{"compound": "Zn2SSe", "space_group": "C2, no. 5", "method": "AM05", "volume [Å3/atom]": 21.4}
{"compound": "Co4ZrTaSi4", "space_group": "Cmmm, no. 65", "system": "+1.6% equibiaxial strain in (001)", "method": "rev-vdW-DF2", "volume [Å3/atom]": 13.3}
{"compound": "InBiTa2O8", "space_group": "P-1, no. 2", "system": "-0.8% equibiaxial strain in (001)", "method": "HSE", "volume [Å3/atom]": 12.6}
{"compound": "NbAs (niobium arsenide)", "space_group": "I4_1md, no. 109", "system": "+1% equibiaxial strain in (110)", "method": "GGA-PBEsol", "volume [Å3/atom]": 17.5, "measured": "unstrained NbAs (I41md): volume 17.39 Å³/atom (diffraction)"}
{"compound": "InAl3PSb3", "space_group": "R3m, no. 160", "method": "r²SCAN", "volume [Å3/atom]": 28.5}
{"compound": "Zn2SeTe", "space_group": "P3m1, no. 156", "method": "Stillinger-Weber (force field)", "volume [Å3/atom]": 25.6}
{"compound": "Ca2Sn3O8", "space_group": "C2/m", "system": "+1% uniaxial strain along [010]", "method": "r²SCAN", "volume [Å3/atom]": 13.9}
{"compound": "As2Se3 (arsenic(III) selenide)", "space_group": "C2/m, no. 12", "method": "r²SCAN+D3(BJ)", "volume [Å3/atom]": 24.1, "measured": "volume 23.13 Å³/atom (diffraction)"}
{"compound": "AgInSn", "space_group": "Cm, no. 8", "method": "PET-OMat-S (machine-learned potential)", "volume [Å3/atom]": 24.0}
{"compound": "ZrTiW2N2", "space_group": "Amm2, no. 38", "method": "MACE-MPA-0 (machine-learned potential)", "volume [Å3/atom]": 13.3}
{"compound": "Cu3Au-type Pt3Sn", "method": "SevenNet-0 (machine-learned potential)", "volume [Å3/atom]": 16.8, "measured": "volume 16.00 Å³/atom (diffraction)"}
{"compound": "CuAuZnGeS4", "space_group": "I-4, no. 82", "method": "r²SCAN+D3(BJ)-ATM+SOC", "volume [Å3/atom]": 19.5}
{"compound": "SbSeS", "space_group": "Cm", "method": "PET-MAD-S 1.6+D3(BJ) (machine-learned potential)", "volume [Å3/atom]": 26.7}
{"compound": "In2GaAlP4", "space_group": "P3m1", "method": "r²SCAN", "volume [Å3/atom]": 23.0}
{"compound": "SrBiAsO6", "space_group": "P312, no. 149", "method": "MACE-MPA-0 (machine-learned potential)", "volume [Å3/atom]": 14.8}
{"compound": "ZrTiGe2Si2", "space_group": "C2/m", "method": "GGA-PBEsol", "volume [Å3/atom]": 15.9}
{"compound": "Cs2PbBr6", "space_group": "Fm-3m, no. 225", "method": "GGA-PBEsol", "volume [Å3/atom]": 35.7}
{"compound": "ScGaN2", "space_group": "P4/nmm, no. 129", "method": "M06-SX", "volume [Å3/atom]": 10.5}
{"compound": "FrLuSe2", "space_group": "R-3m, no. 166", "system": "+1.6% equibiaxial strain in (10-10)", "method": "SCAN+rVV10", "volume [Å3/atom]": 31.9}
{"compound": "Sr2AlO3H", "space_group": "I4mm", "system": "at 6 GPa", "method": "r²SCAN+rVV10", "volume [Å3/atom]": 12.2}
{"compound": "Sr2Au", "space_group": "Cmce", "method": "HSE", "volume [Å3/atom]": 43.5}
{"compound": "Sc2PdAl3", "space_group": "R-3m, no. 166", "method": "HSE12s", "volume [Å3/atom]": 17.5}
{"compound": "LaTeCl", "space_group": "P63mc", "method": "rev-vdW-DF2", "volume [Å3/atom]": 33.2}
{"compound": "Si5CGe4", "space_group": "I-4m2, no. 119", "method": "HSE12s", "volume [Å3/atom]": 18.7}
{"compound": "Cd2Pb2SnS5", "space_group": "R3m, no. 160", "method": "r²SCAN", "volume [Å3/atom]": 23.6}
{"compound": "Ga2BAs3", "space_group": "I-4m2, no. 119", "system": "+3% equibiaxial strain in (001)", "method": "r²SCAN", "volume [Å3/atom]": 20.3}
{"compound": "MgTiRhAl", "space_group": "F-43m", "method": "WC", "volume [Å3/atom]": 15.0}
{"compound": "TaNb2Mn3Co3Ga3", "space_group": "Imm2, no. 44", "method": "MACE-MPA-0 (machine-learned potential)", "volume [Å3/atom]": 13.4}
{"compound": "Rb4Sr4AsPBi2", "space_group": "I4mm", "method": "TM", "volume [Å3/atom]": 42.0}
{"compound": "Zn2SnS4", "space_group": "I-4, no. 82", "method": "LDA", "volume [Å3/atom]": 20.8}
{"compound": "Heusler Co2FeSi", "system": "+0.75% equibiaxial strain in (001)", "method": "HSE", "volume [Å3/atom]": 11.2}
{"compound": "MgSe (magnesium selenide)", "space_group": "R3m, no. 160", "system": "uniaxially strained by +3% along [1-100]", "method": "PBEsol+D3(BJ)", "volume [Å3/atom]": 26.2}